Relaxed structures from a DFT study of C on Mg's site in MgF2 (P42/mnm)

They can include metastable forms and reference structures, such as a clean host or a free molecule. Learned potentials proposed many of the starting structures, and made any amorphous part.

A periodic cell (1 C, 52 F and 25 Mg atoms, charge +1, atomic moments summing to 0.7 μB), relaxed in DD-RSH-CAM:
78
Lattice="9.2388 0 -3.0447 0 4.6194 -9.1341 4.6194 9.2388 0" pbc="T T T"
Mg 11.534 11.534 -10.679
F 10.137 12.953 -10.697
Mg 6.953 6.904 -10.643
F 10.223 8.249 -10.642
F 8.426 10.053 -10.628
F 8.355 5.619 -10.462
C 0.563 4.578 -9.172
F 1.173 5.746 -9.159
Mg 4.593 9.246 -9.152
F 6.036 10.672 -9.173
F 7.876 12.392 -9.157
Mg 4.673 4.616 -9.15
F 6.059 6.002 -9.09
F 3.155 7.738 -9.122
F 7.826 7.878 -9.119
Mg 9.354 9.127 -9.111
F 10.64 10.632 -9.115
F 12.392 12.531 -9.15
Mg 9.091 4.748 -9.011
F 5.534 13.155 -8.098
F 12.963 10.246 -7.719
Mg 7.127 11.354 -7.667
F 5.509 3.709 -7.627
F 3.651 5.494 -7.633
Mg 6.922 6.973 -7.597
F 5.476 8.328 -7.603
F 8.455 10.031 -7.609
F 3.693 10.085 -7.622
Mg 11.53 11.588 -7.621
F 8.315 5.59 -7.497
Mg 2.431 6.99 -7.463
F 10.211 8.243 -7.545
F 3.21 3.18 -6.197
F 5.995 10.704 -6.227
F 7.843 3.236 -6.103
Mg 4.648 4.6 -6.097
F 1.455 5.978 -6.076
F 6.027 6.023 -6.111
Mg 4.622 9.266 -6.108
F 10.607 10.676 -6.121
Mg 9.218 4.619 -6.045
F 10.673 5.966 -6.037
F 3.233 7.865 -5.99
F 7.811 7.873 -6.048
Mg 9.304 9.197 -6.05
F 12.909 10.235 -4.761
Mg 2.291 2.32 -4.629
Mg 6.932 2.306 -4.557
F 10.116 3.646 -4.56
F 0.877 3.716 -4.623
F 3.781 5.519 -4.572
Mg 6.905 6.956 -4.563
F 8.32 10.148 -4.561
F 5.55 3.74 -4.549
F 8.293 5.535 -4.542
Mg 2.354 6.861 -4.497
Mg 11.573 6.909 -4.534
F 10.185 8.334 -4.546
F 5.507 8.417 -4.509
Mg 4.473 9.391 -3.151
F 3.241 3.244 -3.128
Mg 4.67 4.624 -3.056
F 10.608 5.939 -3.061
F 3.3 7.812 -3.05
F 1.399 1.447 -3.02
F 5.978 1.444 -3.02
F 7.847 3.198 -3.009
Mg 9.247 4.56 -3.049
F 6.049 6.06 -3.004
F 12.457 7.632 -3.035
F 7.793 7.851 -2.969
Mg 9.25 9.252 -3.045
Mg 2.405 2.413 -1.65
F 3.721 5.471 -1.571
F 3.67 0.896 -1.471
F 5.497 3.714 -1.513
Mg 7.109 6.756 -1.532
F 5.551 8.546 -1.122

A periodic cell (1 C, 52 F and 25 Mg atoms), relaxed in DD-RSH-CAM:
78
Lattice="9.2388 0 -3.0447 0 4.6194 -9.1341 4.6194 9.2388 0" pbc="T T T"
F 12.687 12.56 -11.81
C 13.628 13.601 -11.71
F 8.31 5.161 -10.684
Mg 6.818 7.002 -10.662
F 10.144 8.368 -10.604
F 8.377 10.131 -10.642
F 10.193 12.944 -10.611
Mg 11.495 11.473 -10.523
F 7.807 7.794 -9.167
F 6.02 10.662 -9.161
Mg 4.607 4.615 -9.118
F 6.084 5.996 -9.123
F 10.655 5.962 -9.132
F 1.46 6.272 -9.13
F 3.27 7.936 -9.125
Mg 9.223 9.203 -9.123
Mg 4.619 9.292 -9.136
F 10.623 10.609 -9.064
F 7.874 12.399 -9.149
Mg 9.245 4.596 -8.95
F 12.5 12.391 -9.043
Mg 6.989 11.47 -7.662
F 5.3 12.958 -7.663
F 5.527 3.707 -7.631
F 3.692 5.512 -7.618
Mg 2.329 6.963 -7.648
Mg 6.913 6.956 -7.587
F 10.087 8.3 -7.615
F 5.509 8.354 -7.602
F 8.298 10.07 -7.644
F 12.965 10.142 -7.586
F 3.738 10.183 -7.604
F 8.33 5.558 -7.546
Mg 11.545 11.516 -7.525
F 3.202 3.19 -6.172
F 10.631 5.992 -6.174
F 7.749 3.3 -6.062
Mg 4.638 4.6 -6.102
F 6.045 5.995 -6.121
F 3.183 7.866 -6.126
F 7.821 7.862 -6.065
Mg 4.619 9.249 -6.062
Mg 9.234 9.238 -6.072
F 6.015 10.687 -6.104
F 10.463 10.751 -6.088
Mg 9.216 4.604 -6.04
F 12.69 10.192 -4.879
Mg 11.485 6.876 -4.689
Mg 6.885 2.322 -4.555
F 10.166 3.788 -4.558
F 8.391 5.547 -4.567
F 3.775 5.552 -4.58
Mg 2.328 6.94 -4.608
Mg 6.928 6.922 -4.569
F 5.535 8.302 -4.639
F 10.212 8.359 -4.552
Mg 2.32 2.288 -4.547
F 0.915 3.694 -4.487
F 5.513 3.721 -4.535
F 8.327 10.141 -4.55
F 3.232 3.234 -3.073
Mg 4.629 4.653 -3.059
F 6.155 5.9 -3.083
F 10.71 6.11 -3.053
F 3.151 7.819 -3.066
F 7.923 7.811 -3.108
F 5.973 1.434 -2.999
F 1.401 1.459 -3.011
F 7.833 3.185 -2.988
Mg 9.25 4.592 -3.029
Mg 9.237 9.24 -3.024
Mg 4.622 9.249 -2.945
F 5.617 8.146 -1.82
F 3.713 5.577 -1.564
Mg 6.973 6.916 -1.578
F 3.726 0.899 -1.483
Mg 2.309 2.334 -1.505
F 5.488 3.755 -1.529

A periodic cell (1 C, 52 F and 25 Mg atoms, charge -1, atomic moments summing to 0.6 μB), relaxed in DD-RSH-CAM:
78
Lattice="9.2388 0 -3.0447 0 4.6194 -9.1341 4.6194 9.2388 0" pbc="T T T"
F 8.361 10.121 -10.654
Mg 11.554 11.516 -10.689
F 10.151 12.961 -10.702
Mg 6.886 6.936 -10.636
F 10.13 8.296 -10.622
F 8.234 5.691 -10.354
Mg 4.628 4.599 -9.168
Mg 9.239 4.602 -9.196
F 0.321 4.902 -9.182
C 1.169 5.756 -9.175
Mg 4.617 9.264 -9.153
F 6.017 10.657 -9.184
F 7.875 12.426 -9.18
F 12.454 12.4 -9.18
F 5.939 6.04 -9.081
F 10.707 6.027 -9.118
F 3.176 7.778 -9.136
F 7.701 7.948 -9.106
Mg 9.214 9.219 -9.136
F 10.618 10.628 -9.132
F 5.521 3.709 -7.654
F 8.324 10.115 -7.653
F 12.938 10.133 -7.707
F 3.66 5.497 -7.633
F 8.402 5.569 -7.587
Mg 6.942 6.924 -7.621
Mg 11.531 6.9 -7.574
F 5.472 8.307 -7.611
F 10.072 8.293 -7.62
F 3.695 10.067 -7.618
Mg 6.967 11.518 -7.646
Mg 11.548 11.532 -7.645
Mg 2.381 6.991 -7.504
F 1.155 3.652 -7.295
F 7.72 3.323 -6.179
F 3.383 3.101 -6.1
Mg 4.651 4.587 -6.112
Mg 9.231 4.586 -6.122
F 6.043 5.992 -6.129
F 10.671 5.956 -6.051
F 7.817 7.854 -6.075
Mg 4.647 9.238 -6.108
Mg 9.228 9.241 -6.096
F 6.107 10.558 -6.127
F 10.579 10.656 -6.142
F 3.216 7.858 -6.012
F 12.902 10.332 -4.932
Mg 2.316 2.316 -4.653
F 5.539 8.293 -4.657
Mg 6.914 2.307 -4.604
F 10.098 3.631 -4.567
F 0.889 3.694 -4.596
F 5.542 3.717 -4.554
F 3.783 5.537 -4.577
F 8.37 5.499 -4.602
Mg 6.942 6.91 -4.59
Mg 11.584 6.922 -4.553
F 10.191 8.349 -4.581
F 8.337 10.143 -4.559
F 1.396 1.491 -3.137
F 3.243 3.25 -3.118
Mg 4.664 4.628 -3.075
Mg 9.209 4.598 -3.055
F 6.157 5.897 -3.092
F 10.608 5.926 -3.066
F 3.158 7.836 -3.064
F 7.92 7.792 -3.133
Mg 4.599 9.239 -3.094
Mg 9.267 9.225 -3.082
F 5.979 1.448 -3.034
F 7.844 3.189 -3.023
F 12.422 7.615 -3.038
F 5.648 8.21 -1.948
Mg 2.366 2.371 -1.668
F 3.67 0.904 -1.566
F 3.726 5.475 -1.588
Mg 6.95 6.916 -1.586
F 5.477 3.706 -1.534

A periodic cell (1 C, 52 F and 25 Mg atoms, charge -2, atomic moments summing to 1.1 μB), relaxed in DD-RSH-CAM:
78
Lattice="9.2388 0 -3.0447 0 4.6194 -9.1341 4.6194 9.2388 0" pbc="T T T"
F 8.364 10.128 -10.657
Mg 11.582 11.529 -10.664
F 10.171 12.947 -10.675
Mg 6.903 6.923 -10.633
F 10.125 8.327 -10.598
F 8.176 5.616 -10.334
Mg 4.612 4.613 -9.17
Mg 9.246 4.583 -9.22
C 1.294 5.856 -9.194
Mg 4.612 9.26 -9.151
F 6.022 10.639 -9.186
F 7.886 12.407 -9.178
F 10.693 5.998 -9.118
F 5.942 6.054 -9.072
F 3.223 7.834 -9.146
F 7.705 7.952 -9.105
Mg 9.221 9.229 -9.142
F 10.628 10.625 -9.113
F 12.477 12.365 -9.096
F 5.535 3.705 -7.651
F 8.321 10.106 -7.653
F 12.917 10.096 -7.707
F 3.768 5.482 -7.623
F 8.362 5.572 -7.571
Mg 2.319 6.898 -7.621
Mg 6.933 6.926 -7.618
F 5.487 8.312 -7.608
F 10.082 8.315 -7.62
F 3.708 10.081 -7.615
Mg 6.965 11.506 -7.649
Mg 11.545 11.523 -7.597
F 1.089 3.54 -7.28
F 3.372 3.1 -6.09
F 7.737 3.322 -6.13
Mg 4.663 4.582 -6.114
Mg 9.24 4.614 -6.124
F 6.052 5.996 -6.118
F 10.654 5.999 -6.139
F 3.181 7.825 -6.13
F 7.821 7.86 -6.069
Mg 4.625 9.213 -6.113
Mg 9.223 9.256 -6.088
F 6.108 10.524 -6.113
F 10.468 10.762 -6.106
F 12.701 10.26 -5.041
F 5.524 8.278 -4.659
Mg 2.304 2.306 -4.633
Mg 6.899 2.338 -4.572
F 0.889 3.696 -4.59
F 10.156 3.758 -4.597
F 3.789 5.542 -4.579
F 8.377 5.524 -4.593
Mg 2.304 6.915 -4.586
Mg 6.945 6.914 -4.574
Mg 11.588 6.925 -4.564
F 10.198 8.354 -4.589
F 8.331 10.132 -4.551
F 5.545 3.746 -4.538
F 1.369 1.474 -3.137
F 3.228 3.235 -3.099
Mg 4.647 4.626 -3.061
F 6.156 5.895 -3.088
F 10.609 5.944 -3.063
F 3.155 7.815 -3.087
F 7.926 7.808 -3.126
Mg 4.592 9.238 -3.054
Mg 9.302 9.221 -3.076
F 5.986 1.461 -3.037
F 7.837 3.203 -3.02
Mg 9.248 4.569 -3.049
F 12.421 7.608 -3.038
F 5.63 8.168 -1.966
F 3.797 0.917 -1.617
Mg 2.333 2.319 -1.598
F 3.732 5.497 -1.589
Mg 6.949 6.925 -1.573
F 5.489 3.716 -1.536
F 0.36 0.347 -0.071

A periodic cell (1 C, 52 F and 25 Mg atoms, charge -3, atomic moments summing to 0.5 μB), relaxed in DD-RSH-CAM with forces of up to 0.11 eV/Å left:
78
Lattice="9.2388 0 -3.0447 0 4.6194 -9.1341 4.6194 9.2388 0" pbc="T T T"
F 9.802 12.704 -10.77
F 7.043 4.611 -10.718
C 8.206 5.545 -10.69
Mg 6.875 7.113 -10.716
F 10.105 8.352 -10.722
F 8.368 10.179 -10.744
Mg 11.607 11.706 -10.695
Mg 9.379 4.541 -9.239
Mg 4.661 4.592 -9.216
F 1.493 6.061 -9.188
Mg 9.263 9.282 -9.206
F 6.122 10.55 -9.215
F 10.619 10.704 -9.233
F 5.911 6.139 -9.141
F 3.225 7.858 -9.146
F 7.743 8.036 -9.112
Mg 4.622 9.276 -9.142
F 12.633 12.328 -9.1
F 7.904 12.405 -9.133
F 12.869 10.136 -7.864
F 5.644 3.701 -7.703
F 3.763 5.472 -7.665
F 8.388 5.478 -7.694
Mg 2.31 6.913 -7.659
Mg 6.965 6.925 -7.694
F 10.188 8.337 -7.699
F 8.383 10.127 -7.666
Mg 6.999 11.486 -7.667
F 5.505 8.327 -7.632
F 3.737 10.144 -7.646
Mg 11.637 11.492 -7.649
F 5.723 12.875 -7.633
Mg 4.694 4.591 -6.184
Mg 9.275 4.593 -6.173
F 6.171 5.903 -6.199
F 10.641 5.968 -6.17
F 3.176 7.825 -6.187
F 7.94 7.784 -6.191
F 3.374 3.119 -6.128
F 7.87 3.232 -6.111
F 1.48 6.015 -6.106
Mg 4.64 9.224 -6.066
Mg 9.317 9.21 -6.147
F 6.126 10.603 -6.149
F 10.618 10.692 -6.138
F 5.622 8.141 -4.91
F 1.021 3.696 -4.653
F 5.54 3.769 -4.652
F 3.771 5.525 -4.703
F 8.332 10.082 -4.687
Mg 2.354 2.26 -4.608
Mg 6.937 2.328 -4.578
F 10.168 3.766 -4.579
F 8.421 5.577 -4.636
Mg 6.971 6.915 -4.642
Mg 11.603 6.931 -4.619
Mg 2.38 6.957 -4.611
F 10.198 8.357 -4.566
F 8.213 1.012 -4.374
F 1.59 1.514 -3.072
F 5.806 1.58 -3.137
F 3.278 3.288 -3.107
F 7.739 3.44 -3.123
Mg 4.651 4.672 -3.125
Mg 9.257 4.678 -3.105
F 6.148 5.936 -3.098
F 10.677 6.058 -3.082
F 12.634 7.645 -3.136
F 3.111 7.72 -3.078
F 7.795 7.874 -3.14
Mg 9.197 9.263 -3.092
Mg 2.331 2.333 -1.577
F 5.478 3.78 -1.556
F 3.734 5.501 -1.595
Mg 6.988 6.957 -1.587
F 3.73 0.924 -1.527
F 5.719 8.271 -1.405
Mg 4.697 9.225 -0.17

A periodic cell (1 C, 52 F and 25 Mg atoms, charge -4), relaxed in DD-RSH-CAM:
78
Lattice="9.2388 0 -3.0447 0 4.6194 -9.1341 4.6194 9.2388 0" pbc="T T T"
C 8.974 6.035 -10.977
Mg 7.157 7.051 -10.889
F 10.303 8.529 -10.762
F 8.358 10.149 -10.748
Mg 11.604 11.552 -10.696
F 10.159 12.963 -10.72
F 7.617 5.465 -9.857
F 1.599 5.982 -9.413
Mg 9.289 4.625 -9.301
F 3.233 7.906 -9.296
Mg 4.556 4.636 -9.169
Mg 4.655 9.171 -9.155
Mg 9.263 9.205 -9.224
F 6.114 10.509 -9.217
F 10.582 10.68 -9.23
F 7.881 12.386 -9.174
F 12.468 12.386 -9.194
F 7.715 7.991 -9.115
F 5.617 6.162 -8.904
F 12.862 10.164 -7.886
F 5.504 3.685 -7.662
Mg 6.928 6.856 -7.719
F 10.174 8.305 -7.687
F 3.732 10.122 -7.664
F 8.366 10.106 -7.678
Mg 6.954 11.428 -7.65
Mg 11.585 11.514 -7.7
F 3.532 5.356 -7.613
F 8.443 5.565 -7.56
Mg 1.839 6.644 -7.557
F 5.5 8.33 -7.607
F 5.618 12.674 -7.464
F 7.817 3.264 -6.225
Mg 4.578 4.607 -6.155
Mg 9.281 4.591 -6.157
F 6.136 5.853 -6.186
F 3.12 7.757 -6.176
F 7.915 7.78 -6.209
Mg 9.28 9.192 -6.153
F 10.563 10.672 -6.218
F 3.249 3.116 -6.077
Mg 4.577 9.142 -6.069
F 6.099 10.491 -6.136
F 10.677 5.954 -6.046
F 1.617 5.794 -5.795
F 5.588 8.075 -4.903
Mg 6.903 2.349 -4.709
F 5.472 3.693 -4.679
Mg 6.98 6.893 -4.667
F 12.746 10.228 -4.717
Mg 2.255 2.24 -4.623
F 0.867 3.639 -4.613
F 10.158 3.754 -4.594
F 3.848 5.561 -4.572
F 8.437 5.6 -4.639
Mg 11.619 6.933 -4.598
F 10.197 8.349 -4.58
F 8.356 10.081 -4.639
Mg 2.421 6.946 -4.543
F 7.692 3.537 -3.372
Mg 13.778 9.333 -3.436
F 5.965 1.52 -3.159
F 1.584 1.494 -3.062
F 3.281 3.295 -3.126
Mg 4.703 4.629 -3.093
Mg 9.278 4.651 -3.125
F 6.166 5.937 -3.108
F 10.666 6.075 -3.085
F 7.903 7.817 -3.128
F 12.493 7.787 -3.066
Mg 9.286 9.263 -3.105
F 3.117 7.757 -3.046
F 3.808 0.909 -1.635
Mg 2.406 2.368 -1.629
F 5.62 3.72 -1.604
F 3.782 5.524 -1.577
Mg 6.939 6.926 -1.589
F 5.561 8.143 -1.404

A periodic cell (52 F and 26 Mg atoms), relaxed in DD-RSH-CAM with forces of up to 0.14 eV/Å left:
78
Lattice="9.2388 0 -3.0447 0 4.6194 -9.1341 4.6194 9.2388 0" pbc="T T T"
Mg 6.917 6.926 -10.661
F 8.357 10.139 -10.658
Mg 11.549 11.531 -10.669
F 10.159 12.961 -10.705
F 8.303 5.501 -10.646
F 10.118 8.324 -10.634
F 7.81 7.826 -9.158
F 6.009 10.66 -9.174
F 7.872 12.411 -9.157
F 12.471 12.42 -9.181
Mg 4.635 4.602 -9.136
Mg 9.245 4.606 -9.141
F 6.068 5.986 -9.101
F 10.685 5.984 -9.137
F 1.34 6.068 -9.146
F 3.214 7.813 -9.132
Mg 4.616 9.237 -9.149
Mg 9.227 9.232 -9.138
F 10.639 10.638 -9.115
F 0.936 3.716 -7.612
F 5.528 3.703 -7.624
F 3.668 5.491 -7.626
F 8.411 5.548 -7.59
Mg 2.286 6.918 -7.623
Mg 6.949 6.933 -7.607
F 5.495 8.319 -7.606
F 10.082 8.303 -7.619
F 3.71 10.115 -7.634
F 8.306 10.106 -7.646
F 12.974 10.167 -7.58
Mg 6.929 11.531 -7.626
Mg 11.562 11.552 -7.619
F 3.239 3.169 -6.079
F 7.851 3.213 -6.089
Mg 4.618 4.604 -6.101
Mg 9.261 4.614 -6.087
F 6.049 5.988 -6.124
F 10.68 5.999 -6.075
F 3.168 7.847 -6.126
F 7.809 7.858 -6.058
Mg 4.588 9.239 -6.101
Mg 9.23 9.241 -6.091
F 5.998 10.636 -6.099
F 10.604 10.666 -6.119
Mg 2.301 2.289 -4.577
Mg 6.915 2.309 -4.576
F 0.886 3.68 -4.593
F 5.523 3.715 -4.561
F 10.145 3.723 -4.557
F 8.366 5.54 -4.578
F 3.774 5.551 -4.568
Mg 2.309 6.927 -4.572
Mg 6.903 6.918 -4.581
Mg 11.566 6.932 -4.57
F 5.441 8.295 -4.608
F 10.189 8.362 -4.554
F 12.926 10.139 -4.583
F 8.338 10.154 -4.564
F 3.212 3.214 -3.073
F 7.828 3.209 -3.057
Mg 4.625 4.617 -3.057
F 10.647 6.03 -3.057
F 3.18 7.865 -3.052
F 7.782 7.873 -3.084
Mg 4.622 9.235 -3.051
F 1.473 1.339 -3.038
F 5.979 1.445 -3.028
Mg 9.237 4.614 -3.046
F 6.043 6.019 -3.035
F 12.516 7.787 -3.041
Mg 9.22 9.251 -3.048
F 3.733 5.527 -1.565
F 3.706 0.893 -1.474
Mg 2.314 2.307 -1.527
F 5.496 3.716 -1.535
Mg 6.942 6.934 -1.54
F 5.549 8.352 -1.542
Mg 4.618 9.236 -0.007

A periodic cell (1 C, 52 F and 25 Mg atoms, charge +1, atomic moments summing to 0.7 μB), relaxed in HSE06 with forces of up to 0.13 eV/Å left:
78
Lattice="9.2388 0 -3.0447 0 4.6194 -9.1341 4.6194 9.2388 0" pbc="T T T"
Mg 6.953 6.915 -10.658
F 10.189 8.207 -10.678
Mg 11.556 11.552 -10.679
F 10.121 12.941 -10.657
F 8.421 10.048 -10.629
F 8.346 5.62 -10.498
Mg 4.653 4.632 -9.151
F 12.483 12.482 -9.159
C 0.551 4.563 -9.143
F 1.246 5.712 -9.14
F 5.994 6.049 -9.11
F 3.157 7.737 -9.138
F 7.835 7.864 -9.099
Mg 9.343 9.133 -9.127
Mg 4.599 9.23 -9.144
F 6.055 10.64 -9.144
F 10.654 10.624 -9.15
F 7.852 12.431 -9.144
Mg 9.11 4.751 -9.026
F 5.522 13.114 -8.053
F 12.941 10.217 -7.701
F 5.514 3.723 -7.629
F 3.663 5.502 -7.644
Mg 6.911 6.97 -7.595
F 5.503 8.34 -7.62
F 10.207 8.257 -7.583
F 3.683 10.088 -7.622
F 8.425 10.062 -7.628
Mg 7.101 11.392 -7.647
Mg 11.532 11.578 -7.631
F 8.307 5.595 -7.505
Mg 2.433 6.987 -7.474
F 3.176 3.239 -6.176
F 6.002 10.706 -6.188
F 7.813 3.261 -6.123
Mg 4.638 4.615 -6.093
F 1.457 5.963 -6.083
F 5.98 6.067 -6.075
F 7.818 7.872 -6.063
Mg 9.293 9.194 -6.069
Mg 4.637 9.264 -6.101
F 10.63 10.642 -6.118
Mg 9.222 4.623 -6.048
F 10.662 5.986 -6.046
F 3.271 7.839 -5.991
F 8.332 1.002 -4.721
Mg 2.294 2.323 -4.625
Mg 6.937 2.298 -4.569
F 10.156 3.637 -4.57
F 0.882 3.732 -4.592
F 5.555 3.726 -4.581
F 3.745 5.512 -4.566
Mg 6.917 6.962 -4.554
F 8.318 10.151 -4.599
F 8.316 5.536 -4.521
Mg 2.352 6.871 -4.496
Mg 11.567 6.92 -4.517
F 10.141 8.305 -4.542
F 5.533 8.402 -4.531
F 3.253 3.24 -3.151
F 1.428 1.388 -3.056
Mg 4.669 4.62 -3.054
Mg 9.265 4.558 -3.054
Mg 9.245 9.25 -3.05
Mg 4.493 9.366 -3.134
F 5.984 1.423 -3.039
F 7.83 3.231 -3.046
F 10.625 5.954 -3.035
F 6.006 6.086 -2.975
F 12.463 7.722 -3.035
F 3.291 7.814 -3.004
F 7.793 7.866 -2.979
Mg 2.407 2.397 -1.665
F 3.649 0.902 -1.504
F 5.527 3.701 -1.509
F 3.696 5.458 -1.533
Mg 7.104 6.769 -1.517
F 5.526 8.495 -1.105

A periodic cell (1 C, 52 F and 25 Mg atoms, charge +1, atomic moments summing to 0.7 μB), relaxed in DD-RSH-CAM with forces of up to 0.12 eV/Å left:
78
Lattice="9.2388 0 -3.0447 0 4.6194 -9.1341 4.6194 9.2388 0" pbc="T T T"
Mg 11.541 11.525 -10.686
F 10.143 12.956 -10.686
Mg 6.949 6.903 -10.642
F 10.22 8.235 -10.646
F 8.463 10.048 -10.64
F 8.345 5.609 -10.458
C 0.563 4.577 -9.17
F 1.174 5.744 -9.157
Mg 4.591 9.25 -9.151
F 6.043 10.668 -9.178
F 7.877 12.393 -9.156
F 12.49 12.448 -9.189
Mg 4.668 4.619 -9.146
F 6.037 6.016 -9.084
F 10.682 5.986 -9.119
F 3.151 7.741 -9.121
F 7.821 7.878 -9.123
Mg 9.356 9.125 -9.118
F 10.645 10.633 -9.116
Mg 9.097 4.737 -9.016
F 5.537 13.154 -8.097
F 12.963 10.24 -7.714
Mg 7.118 11.36 -7.666
F 5.523 3.718 -7.629
F 3.647 5.491 -7.629
Mg 6.921 6.976 -7.596
F 10.2 8.246 -7.561
F 5.477 8.331 -7.6
F 8.446 10.039 -7.635
F 3.692 10.076 -7.621
Mg 11.541 11.586 -7.629
F 8.309 5.581 -7.504
Mg 2.433 6.989 -7.46
F 3.209 3.184 -6.197
F 5.994 10.707 -6.221
F 7.843 3.237 -6.106
Mg 4.649 4.606 -6.094
Mg 9.222 4.615 -6.051
F 6.029 6.028 -6.106
F 7.81 7.879 -6.05
Mg 9.302 9.206 -6.056
Mg 4.623 9.266 -6.101
F 10.609 10.681 -6.123
F 10.673 5.959 -6.038
F 3.239 7.859 -5.987
F 12.91 10.245 -4.755
Mg 2.29 2.322 -4.624
Mg 6.929 2.309 -4.556
F 10.118 3.636 -4.566
F 0.882 3.72 -4.621
F 3.782 5.533 -4.568
F 8.32 5.529 -4.551
Mg 6.918 6.956 -4.56
F 8.318 10.155 -4.561
F 5.548 3.746 -4.548
Mg 2.341 6.867 -4.493
Mg 11.552 6.918 -4.53
F 10.161 8.338 -4.539
F 5.498 8.408 -4.493
F 3.239 3.248 -3.122
Mg 9.258 4.549 -3.057
Mg 4.667 4.631 -3.053
F 10.61 5.936 -3.062
Mg 4.459 9.388 -3.141
F 1.395 1.446 -3.018
F 5.97 1.451 -3.02
F 7.848 3.197 -3.009
F 6.057 6.059 -3.003
F 12.458 7.632 -3.039
F 3.21 7.857 -3.034
F 7.795 7.852 -2.963
Mg 9.25 9.255 -3.04
Mg 2.404 2.409 -1.647
F 3.724 5.489 -1.571
F 3.667 0.896 -1.469
F 5.495 3.717 -1.512
Mg 7.13 6.741 -1.531
F 5.549 8.545 -1.12

A periodic cell (1 C, 52 F and 25 Mg atoms, charge -2, atomic moments summing to 1.1 μB), relaxed in r2SCAN with forces of up to 0.12 eV/Å left:
78
Lattice="9.2388 0 -3.0447 0 4.6194 -9.1341 4.6194 9.2388 0" pbc="T T T"
Mg 6.902 6.931 -10.664
F 8.35 10.122 -10.682
Mg 11.581 11.582 -10.678
F 10.179 8.356 -10.637
F 10.134 12.947 -10.643
F 8.164 5.627 -10.331
Mg 4.566 4.639 -9.16
Mg 9.228 4.608 -9.194
F 0.355 4.916 -9.171
C 1.259 5.864 -9.162
F 3.219 7.838 -9.156
Mg 9.245 9.238 -9.156
F 6.057 10.576 -9.164
F 10.634 10.638 -9.162
F 7.856 12.422 -9.159
F 10.646 6.027 -9.085
F 5.899 6.089 -9.114
F 7.777 7.93 -9.122
Mg 4.607 9.248 -9.148
F 12.443 12.433 -9.107
F 5.521 3.725 -7.664
F 12.949 10.136 -7.671
F 3.741 5.527 -7.57
F 8.344 5.553 -7.599
Mg 2.304 6.905 -7.604
Mg 6.93 6.915 -7.649
F 5.513 8.309 -7.625
F 10.151 8.334 -7.63
F 3.705 10.116 -7.608
F 8.335 10.131 -7.646
Mg 6.938 11.516 -7.632
Mg 11.549 11.538 -7.626
F 1.012 3.526 -7.267
F 10.523 10.718 -6.159
F 3.325 3.137 -6.082
F 7.77 3.312 -6.139
Mg 4.646 4.59 -6.101
Mg 9.241 4.629 -6.118
F 6.044 5.996 -6.109
F 10.646 6.025 -6.092
F 3.226 7.827 -6.101
F 7.839 7.835 -6.117
Mg 4.627 9.219 -6.099
Mg 9.23 9.246 -6.112
F 6.112 10.505 -6.083
F 12.791 10.235 -4.952
Mg 2.309 2.304 -4.612
Mg 6.923 2.308 -4.596
F 5.532 3.697 -4.577
F 10.177 3.739 -4.634
F 3.725 5.512 -4.589
F 8.347 5.519 -4.596
Mg 2.314 6.916 -4.576
Mg 6.944 6.917 -4.575
Mg 11.594 6.959 -4.572
F 5.526 8.277 -4.629
F 10.158 8.331 -4.635
F 8.338 10.121 -4.568
F 0.913 3.71 -4.549
F 1.424 1.392 -3.134
F 6.001 1.42 -3.074
F 3.236 3.215 -3.088
F 7.814 3.239 -3.062
Mg 4.628 4.61 -3.071
Mg 9.261 4.573 -3.075
F 6.114 5.879 -3.111
F 10.619 5.979 -3.064
F 12.379 7.746 -3.057
F 3.216 7.8 -3.113
F 7.961 7.755 -3.102
Mg 9.295 9.207 -3.074
Mg 4.63 9.216 -3.036
F 5.644 8.122 -1.92
F 3.754 0.92 -1.599
Mg 2.309 2.294 -1.583
F 3.711 5.499 -1.566
Mg 6.964 6.884 -1.562
F 5.504 3.7 -1.539

A periodic cell (1 C, 52 F and 25 Mg atoms, charge +1, atomic moments summing to 0.7 μB), relaxed in r2SCAN:
78
Lattice="9.2388 0 -3.0447 0 4.6194 -9.1341 4.6194 9.2388 0" pbc="T T T"
F 8.327 5.359 -11.076
Mg 6.763 7.087 -10.666
F 8.333 10.154 -10.668
F 10.21 12.961 -10.677
F 10.172 8.4 -10.64
Mg 11.46 11.468 -10.52
F 6.066 5.994 -9.2
F 10.566 6.043 -9.172
F 7.857 7.773 -9.199
Mg 4.615 4.61 -9.132
F 1.378 6.137 -9.145
F 3.233 7.892 -9.144
Mg 9.195 9.241 -9.121
Mg 4.593 9.291 -9.126
F 6.023 10.629 -9.135
F 7.877 12.435 -9.141
F 12.432 12.473 -9.118
Mg 9.359 4.497 -9.049
F 10.604 10.627 -9.03
Mg 2.292 6.934 -7.657
Mg 11.518 6.974 -7.681
F 5.542 8.325 -7.651
F 5.541 3.707 -7.59
F 8.325 5.462 -7.645
F 3.72 5.551 -7.638
Mg 6.939 6.901 -7.623
F 10.127 8.343 -7.612
F 8.302 10.139 -7.595
F 12.972 10.126 -7.587
F 3.703 10.216 -7.613
Mg 6.917 11.564 -7.615
Mg 11.564 11.537 -7.549
F 5.52 12.867 -7.474
F 10.589 6.02 -6.183
F 3.222 3.219 -6.07
Mg 9.223 4.601 -6.073
Mg 4.57 4.659 -6.114
F 6.032 5.994 -6.114
F 7.876 7.796 -6.106
F 3.203 7.865 -6.131
Mg 4.629 9.238 -6.128
Mg 9.223 9.242 -6.086
F 6.043 10.602 -6.065
F 7.866 3.154 -5.992
F 10.68 10.615 -6.007
Mg 11.439 6.874 -4.697
F 5.551 8.272 -4.672
Mg 2.329 2.282 -4.553
F 5.435 3.794 -4.555
F 10.186 3.772 -4.561
F 8.351 5.521 -4.554
F 3.66 5.585 -4.594
Mg 6.945 6.894 -4.587
F 8.341 10.136 -4.555
Mg 6.763 2.462 -4.534
F 0.923 3.65 -4.478
F 10.192 8.352 -4.542
F 8.325 0.741 -4.146
Mg 4.525 4.715 -3.053
F 6.019 6.001 -3.078
F 7.862 7.807 -3.068
F 3.172 7.886 -3.054
Mg 4.742 9.113 -3.145
F 1.372 1.383 -3.027
F 6.003 1.427 -3.034
F 3.205 3.236 -3.032
F 7.816 3.215 -3.036
Mg 9.268 4.629 -3.034
F 10.705 6.116 -3.038
F 12.622 8.12 -3.045
Mg 9.207 9.227 -3.034
C 13.329 9.288 -3.045
F 5.516 8.245 -1.67
F 3.732 0.913 -1.522
Mg 2.302 2.302 -1.502
F 5.441 3.807 -1.546
F 3.672 5.631 -1.506
Mg 6.908 6.94 -1.521
